DFT results

We ran PBEsol on SnCdS₂ [R3m, No. 160] and found that its cell volume per atom is 28.3 Å3/atom.

We ran PET-OMat-S (machine-learned potential) on ordered Sc₀.₅In₀.₅N [P4/mmm, No. 123] (-2% biaxial strain parallel to (001)) and found that its cell volume per atom is 12.1 Å3/atom.

We ran PBE on B2 RuZr [Pm3̄m, No. 221] and found that its cell volume per atom is 17.4 Å3/atom. In experiments on RuZr (Pm-3m), the volume is 17.21 Å³/atom (diffraction).

We ran PET-OMAD-S (machine-learned potential) on zinc-blende copper(I) chloride [F4̄3m, No. 216] and found that its cell volume per atom is 18.5 Å3/atom. Measurements on it find a volume of 19.90 Å³/atom (diffraction).